Computed values

Q: What does r²SCAN0 give for defect chalcopyrite mercury indium selenide (after r2SCAN+rVV10 structural relaxation)?
A: The theoretical band gap is 2.28 eV.
As measured, it has a band gap of 1.45 eV.

Q: What does r2SCAN meta-GGA give for iron aluminate [Fd-3m, cubic] (remark: in its own antiferromagnetic order)?
A: The net moment is 0.00 μB/atom.